First-principles data

Formula & Symmetry & System & Theory & Remark & Result & measured \\
\hline
MoSi2C3 & P3m1 & In substituting for Si (site 4 of 4), 25% In & rev-vdW-DF2 & - & density of states within about 0.4 eV of the Fermi energy 0.363 states/eV per atom & - \\
HfCoNiSi2 & P4/nmm & - & DFT (r2SCAN) & - & density of states within about 0.2 eV of the Fermi energy 0.474 states/eV per atom & - \\
orthorhombic C1 N2 Ta3 & Ama2, No. 40 & (010) surface, thickness t = 13.5 Å & DFT-PBE & - & density of states within about 0.2 eV of the Fermi energy 0.366 states/eV per atom & - \\
NiAs-type SnCu & - & (10-10) surface, thickness t = 3.6 Å & PBE+D3(BJ) & doubtful & density of states within about 0.2 eV of the Fermi energy 0.605 states/eV per atom & - \\
cubic Ag1 Na1 O1 & F-43m, No. 216 & (110) surface, thickness t = 8.1 Å & PBE+D3(BJ) & - & E_vac − E_VBM 3.50 eV & - \\
monoclinic ordered Zn0.5Cd0.5Te0.25Se0.5S0.25 & P2, No. 3 & - & PET-OMAD-S (machine-learned potential) & - & formation energy per atom -0.55 eV atom⁻¹ & - \\
monoclinic ordered Sn0.5Ge0.5Sb2Te4 & P2/m, No. 10 & sheet, 2-layer & rev-vdW-DF2 & - & E_vac − E_VBM 4.81 eV & - \\
zinc-blende GaAs & F-43m & - & DFT-PBEsol & - & V/N 22.7 Å3/atom & volume 22.59 Å³/atom (diffraction) \\
monoclinic ordered Sn0.5Si0.5O2 & Pc, No. 7 & - & DFT-PBEsol & - & bulk elastic modulus 13 GPa & - \\
rhombohedral Hf1 O3 Sn1 & R-3, No. 148 & sheet, 1-layer-thick film & rev-vdW-DF2 & - & mean nearest-neighbour distance 2.101 angstrom; out-of-plane distance between the outermost atoms 4.426 angstrom; lattice parameter a 5.402 angstrom & - \\
BiSb3Se3Te3 & Cm & sheet, 1 layer & DFT (LDA) & - & calculated energy gap 0.35 eV & - \\
rhombohedral Li1 S2 Sc1 & R-3m, No. 166 & (11-20) surface, thickness t = 5.5 Å & optB88-vdW & - & E_vac − E_VBM 4.89 eV & - \\
rhombohedral C2 Hf1 Ta1 & R-3m, No. 166 & point defect V_{Ta}^{0}, 28 atoms per supercell, pure elements as reference & DFT-PBEsol & - & formation energy E_f 6.62 eV & - \\
rhombohedral C1 N1 Ta1 Zr1 & R3m, No. 160 & (11-20) surface, thickness t = 6.4 Å & MS2 & doubtful: it includes the strain energy of another functional's geometry & surface energy γ 3.11 J m⁻² & - \\
tetragonal Al1 O4 Ta1 & I41md, No. 109 & (110) surface, thickness t = 9.2 Å & HSE06@PBE & - & EA 4.14 eV & - \\
Li & Im-3m & - & DFT-PBEsol & - & lattice parameter a 3.445 angstrom; mass density 0.564 g/cc; mean nearest-neighbour distance 2.984 angstrom; average distance d_avg from Li to the 8 nearest atoms 2.984 angstrom & a = 3.491 Å, density 0.534 g/cm³ (specific gravity) \\